DFT results

When unstrained MoN (P63mc) is measured, the volume is 10.01 Å³/atom (diffraction).
Task: estimate the HSE12 result for MoN (P63/mmc) (+1.5% uniaxial strain along [0001]).
Answer: volume 9.8 Å³ per atom

Measurements on SrCO3 (Pnma) find a volume of 12.95 Å³/atom (diffraction).
Task: estimate the MACE-MPA-0 (machine-learned potential) result for strontium carbonate (P21/m).
Answer: volume 14.0 Å³ per atom

Task: estimate the HSE06+D3(BJ) result for PtS2Cl6 (P-1) (pressurized to 2 GPa).
Answer: volume 22.4 Å³ per atom

Task: estimate the HSE06 result for half-Heusler NbRuSb (F-43m).
Answer: volume 19.1 Å³ per atom